Simulation summary

Compound  Symmetry  Case  Functional  Result  measured
diamond cubic Si (111)  -  H-capped slab of thickness 15.7 Å  r²SCAN  ionization energy 4.87 eV  -
S2 W1  -  neutral S on the W site in a sheet, 36-atom supercell  r²SCAN  electron affinity 4.87 eV  -
rhombohedral Al4 Co1  No. 166  -  GGA-PBE  unit cell dimension a 2.809 angstrom; c-axis length 32.52 angstrom; crystal density 3.740 g cm⁻³; average nearest-neighbor distance ⟨dNN⟩ 2.595 angstrom; shortest interatomic distance 2.453 angstrom  -
LiNbO3-type LiTaO3 (11-20)  -  film thickness 7.7 Å  PBE0@PBE  electron affinity 2.95 eV  -
monoclinic Cr1 Mo1 Si2 (001)  No. 4  film thickness 14.1 Å  r²SCAN  work function Φ 3.99 eV  -
LuB2C2  P4/mbm  -  LDA  electronic density of states near the Fermi level (within about 0.4 eV) 0.148 states/eV per atom  -
rh-In2O3 (0001)  -  film thickness 9.7 Å  HSE06@PBE  computed minimum direct band gap 2.815 eV  bulk In2O3 (cubic bixbyite, Ia-3): band gap = 2.7 eV (single crystal, photoemission)
La2Si2O7  P21/m  Bi substituting for Si (site 2 of 2), 25% Bi  GGA-PBEsol  cell spin magnetic moment 1 μB; largest single-site spin moment (m_max) 0.263 μB  -
rhombohedral Ni2 Sb2 Sr1 Ti1  No. 160  -  GGA-PBE  electronic density of states near the Fermi level (within about 0.2 eV) 0.316 states/eV per atom  -
orthorhombic Nb1 Si4 Ti1 (110)  No. 22  film thickness 8.4 Å  GGA-PBE  work function Φ 4.19 eV  -
monoclinic Al4 N6 Sc1 Y1  No. 8  substitutional S on the N site (next to 3 Al and 1 Sc), 1/18 substitution  PET-OMat-S (machine-learned potential)  substitution energy 1.29 eV  -
SnBiSbTe4  R3m  sheet, 1 layer  HSEsol  computed bandgap energy 0.89 eV  -
rhombohedral Li1 Na1 Nb2 O6  No. 146  neutral Li monovacancy, 40-atom supercell  GGA-PBE  cell spin magnetic moment 0.954 μB; largest single-site spin moment (m_max) 0.063 μB  -
tetragonal PbO  -  two-dimensional (2D) nanosheet, 3-layer slab  rev-vdW-DF2  cleaving energy 0.29 J/m²  -
cubic Hg1 Pt3 (111)  No. 221  film thickness 9.3 Å  optB88-vdW  surface energy γ 1.55 J/m²  -
tetragonal O2 Zr1 (100)  No. 137  film thickness 5.4 Å  HSE06@PBE  computed bandgap energy 4.41 eV  bulk O2 Zr1 (tetragonal, P42/nmc): band gap = 5.8 eV